Calculated properties

formula & symmetry & case & method & cell volume per atom [A^3/atom] & experiment \\
\hline
ScRh$_3$ intermetallic & Pm$\bar{3}$m & - & r2SCAN meta-GGA & 14.8 & volume = 14.83 Å³/atom (diffraction) \\
ThOs4As12 & Im-3 & - & r2SCAN meta-GGA & 18.4 & - \\
lutetium manganese germanide (LuMn$_2$Ge$_2$) & I4/mmm & - & r2SCAN meta-GGA & 17.4 & - \\
thallium chromium vanadium sulfide (TlCr$_4$VS$_8$) & Cm & - & r2SCAN meta-GGA & 18.6 & - \\
monoclinic FeSiF6 & C2, monoclinic & - & r2SCAN+U & 10.9 & - \\
cesium gold chloride (CsAuCl$_3$) & C2/m & - & r2SCAN+rVV10 & 30.4 & CsAuCl3 (Fm-3m): volume = 28.61 Å³/atom (diffraction) \\
rhombohedral perovskite CsGeCl$_3$ & - & - & rev-vdW-DF2 & 31.0 & - \\
PbI2 & C2/m & - & DFT (PBE) & 48.8 & PbI2 (R-3m): volume = 41.84 Å³/atom (diffraction) \\
calcium vanadium oxide (CaV$_2$O$_6$) & C2/m & non-spin-polarized & r2SCAN meta-GGA & 12.3 & - \\
TcRhGeAs & P2$_1$/m & - & r2SCAN meta-GGA & 15.2 & - \\
KBaVO4 & P-3m1 & - & r2SCAN meta-GGA & 17.9 & KBaVO4 (Pnma): volume = 16.99 Å³/atom (diffraction) \\
Sr$_2$Sc$_2$B$_4$O$_{11}$ & P$\bar{1}$ & - & DFT (PBE) & 11.9 & volume = 11.60 Å³/atom (diffraction) \\
Cs2MnGaH6 & P-3m1 & - & r2SCAN meta-GGA & 15.7 & - \\
calcium beryllium phosphide (Ca$_2$BeP$_2$) & Pnma & - & r2SCAN+rVV10 & 20.5 & - \\
titanium vanadium nitride (TiVN$_2$) & F$\bar{4}$3m & non-spin-polarized & r2SCAN meta-GGA & 9.1 & - \\
iron cobalt phosphide (FeCoP) & Pnma & - & r2SCAN meta-GGA & 10.8 & - \\
BaLaMgScTe$_5$ & Cmc2$_1$ & - & r2SCAN meta-GGA & 33.3 & - \\
silver nickel iron oxide (Ag$_4$NiFe$_3$O$_8$) & C2/m & - & r2SCAN meta-GGA & 12.1 & - \\
monoclinic Bi$_2$Ir & No. 14 & - & r2SCAN meta-GGA & 25.7 & - \\
zinc molybdenum oxide (Zn$_2$MoO$_4$) & Imm2 & - & r2SCAN+D4 & 10.9 & - \\
cesium gold indium chloride (Cs$_2$AuInCl$_6$) & Fm$\bar{3}$m & - & r2SCAN+rVV10 & 28.4 & - \\
L12 Pt$_3$In & - & - & r2SCAN meta-GGA & 16.2 & volume = 15.86 Å³/atom (diffraction) \\
copper mercury indium selenide (CuHg$_2$InSe$_4$) & Cm & - & r2SCAN+rVV10 & 26.4 & - \\
cesium cadmium telluride (Cs$_2$CdTe$_2$) & Ibam & - & DFT (PBE) & 47.5 & - \\
potassium platinum aluminum oxide (KPt$_3$AlO$_8$) & R$\bar{3}$m & - & r2SCAN meta-GGA & 15.4 & - \\
chalcopyrite AgAlSe2 & I-42d & - & r2SCAN+D4 & 24.3 & volume = 23.83 Å³/atom (diffraction) \\
titanium niobium chloride (TiNbCl$_6$) & Fdd2 & - & DFT (PBE) & 24.6 & - \\
potassium yttrium nickel oxide (KY$_2$NiO$_5$) & Immm & - & r2SCAN+U & 13.1 & - \\
ordered Cs$_{0.5}$Na$_{0.5}$Cu$_3$S$_2$ & P1 & - & r2SCANh & 18.1 & - \\
stibivanite (VSb$_2$O$_5$) & C2/c & - & r2SCAN+U & 15.7 & volume = 14.76 Å³/atom (diffraction) \\
cesium aluminum iodide (CsAlI$_4$) & P2$_1$/c & - & HSE06 hybrid DFT & 54.3 & - \\
cesium antimonide (Cs$_3$Sb$_7$) & P2$_1$/m & - & r2SCAN meta-GGA & 50.4 & - \\